Simulation summary

RPBE predicts that M'-yttrium orthotantalate (P2/c, no. 13) (started as Pc) (remark: doubtful: it includes the strain energy of another functional's geometry) has a formation energy from the elements of -3.1 eV/atom. In experiments on YTaO4 (P2/c), the formation enthalpy is -2067 kJ/mol, or -3.571 eV/atom (M' monoclinic, powder, 298 K, oxide melt solution calorimetry with literature oxide enthalpies).
HSEsol gives tetragonal scandium orthoniobate (P-4m2, no. 115) a calculated bandgap of 3.2 eV. Measurements on ScNbO4 (P2/c) find an optical gap of 4.8 eV (from a fit with excitons, not a Tauc plot, at room temperature, by diffuse reflectance, on a powder).